Computed values

crystal; symmetry; case; theory; remark; result; experiment
GeS2; #43; -; DFT (r2SCAN); -; largest principal value of the r2SCAN BTE lattice thermal conductivity tensor at 300 K 1.24 W m-1 K-1; -
MgCaF4; #15; -; DFT (r2SCAN); -; largest principal value of the r2SCAN BTE lattice thermal conductivity tensor at 300 K 4.94 W m-1 K-1; -
InSiS3; #148; temperature: 300; r2SCAN+rVV10; -; "largest principal value of the r2SCAN BTE lattice thermal conductivity tensor at 300 K 6.66 W m-1 K-1; directionally averaged lattice thermal conductivity κ_l at 300 K for a monoisotopic composition (Peierls–Boltzmann equation, r2SCAN) 5.21 W m-1 K-1; relative weight of four-phonon processes in the scattering of heat-conducting phonons at 300 K (r2SCAN Boltzmann transport) 5.7 %; phonon MFP at 50% of cumulative κ_L at 300 K from the Boltzmann transport equation with r2SCAN 87.4 nm; lattice thermal conductivity κ_a at 300 K from r2SCAN BTE calculations 6.66 W m-1 K-1; r2SCAN lattice thermal conductivity κ_L in the b direction at 300 K from the phonon Boltzmann equation 6.66 W m-1 K-1"; -
InGa7Sb8; F-43m; -; r2SCAN+rVV10; -; "largest principal value of the r2SCAN BTE lattice thermal conductivity tensor at 300 K 21.10 W m-1 K-1; Δκ_L/κ_L from natural to isotopically pure composition (r2SCAN+vdW, 300 K) 1.36 %"; -
Nb2Sr3O7; #63; temperature: 300, grain: 20; DFT (r2SCAN); "without scattering by electrons; metallic, and in good metals electrons carry most of the heat; the lattice part leaves out scattering by electrons, so may be too high"; "largest principal value of the r2SCAN BTE lattice thermal conductivity tensor at 300 K 2.63 W m-1 K-1; directionally averaged lattice thermal conductivity κ_l at 300 K for a monoisotopic composition (Peierls–Boltzmann equation, r2SCAN) 2.20 W m-1 K-1; lattice thermal conductivity κ_a at 300 K from r2SCAN BTE calculations 1.55 W m-1 K-1; r2SCAN lattice thermal conductivity κ_L in the b direction at 300 K from the phonon Boltzmann equation 2.41 W m-1 K-1; lattice thermal conductivity along [001] at 300 K obtained by solving the BTE with r2SCAN force constants 2.63 W m-1 K-1"; -
ZnBa3O4; #62; temperature: 300; r2SCAN+rVV10; -; "largest principal value of the r2SCAN BTE lattice thermal conductivity tensor at 300 K 0.96 W m-1 K-1; directionally averaged lattice thermal conductivity κ_l at 300 K for a monoisotopic composition (Peierls–Boltzmann equation, r2SCAN) 0.88 W m-1 K-1; relative weight of four-phonon processes in the scattering of heat-conducting phonons at 300 K (r2SCAN Boltzmann transport) 21.0 %; phonon MFP at 50% of cumulative κ_L at 300 K from the Boltzmann transport equation with r2SCAN 1.5 nm; lattice thermal conductivity κ_a at 300 K from r2SCAN BTE calculations 0.92 W m-1 K-1; r2SCAN lattice thermal conductivity κ_L in the b direction at 300 K from the phonon Boltzmann equation 0.96 W m-1 K-1"; -
Ga2BaGeS6; #1; -; DFT (r2SCAN); -; largest principal value of the r2SCAN BTE lattice thermal conductivity tensor at 300 K 1.04 W m-1 K-1; -
Y2GeO5; #15; -; DFT (r2SCAN); -; largest principal value of the r2SCAN BTE lattice thermal conductivity tensor at 300 K 3.37 W m-1 K-1; -
Ga2SiO5; #58; -; DFT (r2SCAN); -; largest principal value of the r2SCAN BTE lattice thermal conductivity tensor at 300 K 6.55 W m-1 K-1; -
Ca4Te3S; #160; -; r2SCAN+rVV10; -; largest principal value of the r2SCAN BTE lattice thermal conductivity tensor at 300 K 1.74 W m-1 K-1; -
SrZnO2; Pnma; -; DFT (r2SCAN); -; largest principal value of the r2SCAN BTE lattice thermal conductivity tensor at 300 K 6.47 W m-1 K-1; -
WLa6O12; #148; -; DFT (r2SCAN); -; largest principal value of the r2SCAN BTE lattice thermal conductivity tensor at 300 K 4.44 W m-1 K-1; -
Ge3SiTe4; #160; -; r2SCAN+rVV10; -; largest principal value of the r2SCAN BTE lattice thermal conductivity tensor at 300 K 4.00 W m-1 K-1; -
BeGeP2; I-42d; -; DFT (r2SCAN); -; largest principal value of the r2SCAN BTE lattice thermal conductivity tensor at 300 K 70.09 W m-1 K-1; -
forsterite (Mg2SiO4); -; temperature: 300; DFT (r2SCAN); -; "largest principal value of the r2SCAN BTE lattice thermal conductivity tensor at 300 K 13.83 W m-1 K-1; directionally averaged lattice thermal conductivity κ_l at 300 K for a monoisotopic composition (Peierls–Boltzmann equation, r2SCAN) 10.98 W m-1 K-1; relative weight of four-phonon processes in the scattering of heat-conducting phonons at 300 K (r2SCAN Boltzmann transport) 4.0 %; phonon MFP at 50% of cumulative κ_L at 300 K from the Boltzmann transport equation with r2SCAN 29.5 nm; lattice thermal conductivity κ_a at 300 K from r2SCAN BTE calculations 6.49 W m-1 K-1; r2SCAN lattice thermal conductivity κ_L in the b direction at 300 K from the phonon Boltzmann equation 11.99 W m-1 K-1"; thermal conductivity = 5.12 W/(m K) (forsterite)
CaGeO3 perovskite; #62; -; DFT (r2SCAN); -; largest principal value of the r2SCAN BTE lattice thermal conductivity tensor at 300 K 9.27 W m-1 K-1; -
PdDy2BaO5; #127; -; DFT (r2SCAN); -; largest principal value of the r2SCAN BTE lattice thermal conductivity tensor at 300 K 3.86 W m-1 K-1; -
CaBi4O9; P2/c; -; DFT (r2SCAN); -; largest principal value of the r2SCAN BTE lattice thermal conductivity tensor at 300 K 1.85 W m-1 K-1; -
Ag2HgSnTe4; I-4; temperature: 300; r2SCAN+rVV10; without scattering by electrons; "largest principal value of the r2SCAN BTE lattice thermal conductivity tensor at 300 K 0.62 W m-1 K-1; directionally averaged lattice thermal conductivity κ_l at 300 K for a monoisotopic composition (Peierls–Boltzmann equation, r2SCAN) 0.59 W m-1 K-1; lattice thermal conductivity κ_a at 300 K from r2SCAN BTE calculations 0.62 W m-1 K-1; r2SCAN lattice thermal conductivity κ_L in the b direction at 300 K from the phonon Boltzmann equation 0.62 W m-1 K-1; lattice thermal conductivity along [001] at 300 K obtained by solving the BTE with r2SCAN force constants 0.54 W m-1 K-1"; -
SrGeOSe2; #19; -; r2SCAN+rVV10; -; largest principal value of the r2SCAN BTE lattice thermal conductivity tensor at 300 K 1.26 W m-1 K-1; -
ZnMg3Se4; #31; temperature: 300; r2SCAN+rVV10; -; "largest principal value of the r2SCAN BTE lattice thermal conductivity tensor at 300 K 12.04 W m-1 K-1; directionally averaged lattice thermal conductivity κ_l at 300 K for a monoisotopic composition (Peierls–Boltzmann equation, r2SCAN) 12.26 W m-1 K-1; relative weight of four-phonon processes in the scattering of heat-conducting phonons at 300 K (r2SCAN Boltzmann transport) 16.5 %; phonon MFP at 50% of cumulative κ_L at 300 K from the Boltzmann transport equation with r2SCAN 107.4 nm; lattice thermal conductivity κ_a at 300 K from r2SCAN BTE calculations 11.54 W m-1 K-1; r2SCAN lattice thermal conductivity κ_L in the b direction at 300 K from the phonon Boltzmann equation 11.28 W m-1 K-1"; -
wurtzite-derived Mg2SbN3; Cmc21; -; r2SCAN+rVV10; -; largest principal value of the r2SCAN BTE lattice thermal conductivity tensor at 300 K 48.75 W m-1 K-1; -
Ag3Cu3P2S8; P1; -; r2SCAN+rVV10; -; largest principal value of the r2SCAN BTE lattice thermal conductivity tensor at 300 K 0.62 W m-1 K-1; -
InMgLiO3; #44; -; DFT (r2SCAN); -; "largest principal value of the r2SCAN BTE lattice thermal conductivity tensor at 300 K 9.32 W m-1 K-1; increase in κ_L from natural abundance to isotopically pure at 300 K in r2SCAN 0.31 %"; -
CdCu2SiS4; #121; temperature: 300; DFT (r2SCAN); -; "largest principal value of the r2SCAN BTE lattice thermal conductivity tensor at 300 K 4.74 W m-1 K-1; directionally averaged lattice thermal conductivity κ_l at 300 K for a monoisotopic composition (Peierls–Boltzmann equation, r2SCAN) 4.36 W m-1 K-1; relative weight of four-phonon processes in the scattering of heat-conducting phonons at 300 K (r2SCAN Boltzmann transport) 16.6 %; phonon MFP at 50% of cumulative κ_L at 300 K from the Boltzmann transport equation with r2SCAN 128.2 nm; lattice thermal conductivity κ_a at 300 K from r2SCAN BTE calculations 4.74 W m-1 K-1; r2SCAN lattice thermal conductivity κ_L in the b direction at 300 K from the phonon Boltzmann equation 4.74 W m-1 K-1"; -
Rb2Zn3SiP4; C222; -; r2SCAN+rVV10; -; largest principal value of the r2SCAN BTE lattice thermal conductivity tensor at 300 K 2.26 W m-1 K-1; -
In5P3S3; #25; -; r2SCAN+rVV10; -; largest principal value of the r2SCAN BTE lattice thermal conductivity tensor at 300 K 8.42 W m-1 K-1; -
Sc2Si2O7; #11; -; DFT (r2SCAN); -; largest principal value of the r2SCAN BTE lattice thermal conductivity tensor at 300 K 5.10 W m-1 K-1; -
3R-ZrCl2; -; -; r2SCAN+rVV10; -; largest principal value of the r2SCAN BTE lattice thermal conductivity tensor at 300 K 37.10 W m-1 K-1; -
chalcopyrite CdSiP2; -; temperature: 300, grain: 1; DFT (r2SCAN); -; "largest principal value of the r2SCAN BTE lattice thermal conductivity tensor at 300 K 13.37 W m-1 K-1; directionally averaged lattice thermal conductivity κ_l at 300 K for a monoisotopic composition (Peierls–Boltzmann equation, r2SCAN) 13.33 W m-1 K-1; relative weight of four-phonon processes in the scattering of heat-conducting phonons at 300 K (r2SCAN Boltzmann transport) 10.1 %; phonon MFP at 50% of cumulative κ_L at 300 K from the Boltzmann transport equation with r2SCAN 401.4 nm; lattice thermal conductivity κ_a at 300 K from r2SCAN BTE calculations 13.37 W m-1 K-1; r2SCAN lattice thermal conductivity κ_L in the b direction at 300 K from the phonon Boltzmann equation 13.37 W m-1 K-1"; thermal conductivity = 13.6 W/(m K) (295 K)
Zr3GeO8; #121; -; DFT (r2SCAN); -; largest principal value of the r2SCAN BTE lattice thermal conductivity tensor at 300 K 4.92 W m-1 K-1; -
HgGa4As4Se; R3m; -; r2SCAN+rVV10; -; largest principal value of the r2SCAN BTE lattice thermal conductivity tensor at 300 K 5.18 W m-1 K-1; -